Computed values

Crystal & Symmetry & System & Theory & Remark & Result & expt. \\
\hline
gray Se & - & biaxially strained by -2% in the (10-10) plane & r2SCAN+D3(BJ) & without LO-TO splitting & top zone-centre optical mode 238 cm⁻¹ & unstrained Se (P3221): highest zone-centre phonon 237 cm⁻¹ (Raman-active A1 mode) \\
tetragonal CoPt7 & I4/mmm & - & EAM (force field) & - & lowest optical phonon frequency at Γ (imaginary shown as negative) 76.54 cm⁻¹ & - \\
orthorhombic GaS & Pnnm & - & PBEsol+SOC & - & calculated minimum direct band gap 2.024 eV & GaS (P63/mmc): smallest direct gap 2.79 eV (powder, diffuse reflectance) \\
Zn5Tl2S8 & I-4m2 & - & r²SCAN & without LO-TO splitting & top zone-centre optical mode 322 cm⁻¹ & - \\